Calculations on BaMgZnAl (space group F-43m, No. 216) (at 1.5 GPa) with LDA yield an average DOS within approximately ±0.2 eV of the Fermi level of 0.474 states/eV per atom and a ⟨v_F⟩ of 6.670 10⁵ m/s. Calculations on ZrTaV2Ge2 (space group P4mm, No. 99) with r²SCAN (remark: without LO-TO splitting) yield an ω_max(Γ) of 332 cm^-1. With PET-OMat-S+D3(BJ) (machine-learned potential), we obtain for InAl5As6 (space group C222, No. 21) a bulk modulus B of 70 GPa. As measured, unstrained Cu2Sn0.5Si0.5S3 (alloy, Cc) has a band gap of 1.4 eV. Calculations on Cu4SnSiS6 (space group Cm, No. 8) (-1.2% biaxial strain in the (001) plane) with HSE06 yield a calculated bandgap energy of 1.5 eV. With r²SCAN, we obtain for Nb3Mo (space group Fm-3m, No. 225) a volume per atom of 17 Å³ per atom. Calculations on Mg2AsP7 (space group P1, No. 1) (-2% biaxial strain in the (001) plane) with PBEsol0+SOC yield a calculated bandgap energy of 1.5 eV. Calculations on ScAlN2 (space group P3m1, No. 156) with OFR2 yield a volume per atom of 12 Å³ per atom. With PBEsol+SOC, we obtain for Sr3FeO (space group Pm-3m, No. 221) a magnetization M of 0.5 μB/atom. As measured, VPt3 (Pm-3m) has a volume of 14.59 Å³/atom (diffraction). With HSE06, we obtain for VPt3 (space group Pm-3m) a volume per atom of 15 Å³ per atom. Calculations on Zr6PtSi2 (space group P-62m, No. 189) with rSCAN yield an E_f of -0.8 eV per atom. With Stillinger-Weber (force field), we obtain for Cd2Hg3S3Se2 (space group Imm2, No. 44) (+2.4% biaxial strain in the (001) plane, other dimensions held) a lowest optical-branch frequency at the BZ center (negative for an imaginary mode) of 43.41 cm^-1. With PET-OMat-S (machine-learned potential), we obtain for Mg4ZnSe5 (space group I-4m2) a C44 of 23.04 GPa, a Poisson's ratio (Voigt–Reuss–Hill average) of 0.335, a longitudinal wave velocity of the polycrystalline aggregate of 4.422 km s⁻¹, an isotropic aggregate V_S of 2.200 km s⁻¹ and an elastic-constant Debye temperature T_D of 247.2 K. Calculations on WTa2Mo3 (space group Cmm2, No. 35) with SOGGA yield a calculated bandgap energy of 0.0 eV. Calculations on LaLiSTe (space group R-3m, No. 166) (+0.75% biaxial strain in the (10-10) plane) with HSE06 yield a lattice strain perpendicular to the (10-10) planes of -0.687 %. With r²SCAN, we obtain for Co4Si (space group I4/m, No. 87) a volume per atom of 11 Å³ per atom. With r2SCAN+SOC, we obtain for ZrPtIn5 (space group P4/mmm, No. 123) an E_f of -0.4 eV per atom. With rev-vdW-DF2, we obtain for Li3VTe4 (space group P-43m, No. 215) (remark: without LO-TO splitting) an ω_max(Γ) of 400 cm^-1. In experiments on Ga2Te5 (I4/m), the smallest direct gap is 1.36 eV (film, optical absorption corrected for scattering). Calculations on Ga2Te5 (space group I4/m) with MGGAC yield a calculated minimum vertical band gap of 1.820 eV. With r2SCAN+D3(BJ), we obtain for In3GaSe3S (space group Cm, No. 8) (+0.5% uniaxial strain along [001]) a strain-induced change in total energy of 0.148 meV per atom and a uniaxial tensile stress (negative in compression) of 0.346 GPa. Calculations on MgZn2S2Se (space group P3m1, No. 156) with PBEsol yield a C13 of 41.67 GPa, a C33 of 117.4 GPa, a C44 of 18.59 GPa, a Poisson's ratio (Voigt–Reuss–Hill average) of 0.336, a longitudinal wave velocity of the polycrystalline aggregate of 5.057 km s⁻¹ and an isotropic aggregate V_S of 2.513 km s⁻¹. When unstrained Li2O (Fm-3m) is measured, the volume is 8.23 Å³/atom (diffraction). Calculations on Li2O (space group P42/mnm, No. 136) (+2% biaxial strain in the (001) plane) with PBEsol yield a volume per atom of 10 Å³ per atom. In experiments on ZnTe (F-43m), the volume is 28.22 Å³/atom (diffraction). Calculations on ZnTe (space group P63mc, No. 186) with PBEsol+D3 yield a volume per atom of 28 Å³ per atom. Experiment gives Sr3Al2O6 (Pa-3) a band gap of 6.3 eV. Calculations on Sr3Al2O6 (space group I4/mmm) with LDA yield a calculated minimum vertical band gap of 2.200 eV. Calculations on TiMo2N (space group P4/nmm, No. 129) with LDA yield a calculated bandgap energy of 0.0 eV. With WC, we obtain for Ti3Ni2Ga (space group P4/mmm, No. 123) (on the lattice of Sc3Ni2Ga) an average DOS within approximately ±0.2 eV of the Fermi level of 1.317 states/eV per atom, a spin polarization near the Fermi level of 10.79 % and a highest spin magnetic moment among all atomic sites of 0.608 μ_B. With r²SCAN, we obtain for HfZrCuZn (space group P4mm, No. 99) (on the lattice of HfZrPdZn) a mean nearest-neighbour (NN) spacing of 2.828 angstrom and an average distance from the Cu site to its 14 nearest neighbors of 3.053 angstrom. Calculations on Fe7Al2 (space group P-3m1, No. 164) with EAM (force field) yield an arithmetic mean of the Voigt and Reuss shear moduli of 74.22 GPa, a VRH Young's modulus of 191.4 GPa, a C11 of 266.6 GPa, a C12 of 104.2 GPa, a C13 of 89.45 GPa and a C33 of 266.7 GPa. With r²SCAN, we obtain for KTlTe2 (space group I4/mcm, No. 140) a directional harmonic mean hole mass ⟨1/m_h*⟩⁻¹ of 0.640 m_0. Calculations on PdGa2F6 (space group Fm-3m) with PBEsol (remark: doubtful) yield an average ε_∞ of 3.548 and a directionally averaged long-wavelength refractive index of 1.883. With r²SCAN, we obtain for TaZr2W2Mo (space group Amm2, No. 38) a calculated bandgap energy of 0.0 eV. Calculations on CaMgS2 (space group Cmcm, No. 63) with LDA (remark: doubtful) yield a directional harmonic mean hole mass ⟨1/m_h*⟩⁻¹ of 0.480 m_0. Calculations on HfZrLi2 (space group P4mm, No. 99) with PBEsol yield a C13 of 21.78 GPa, a C33 of 32.75 GPa, a C44 of 22.68 GPa, a Poisson's ratio (Voigt–Reuss–Hill average) of 0.240, a longitudinal wave velocity of the polycrystalline aggregate of 3.285 km s⁻¹ and an isotropic aggregate V_S of 1.921 km s⁻¹.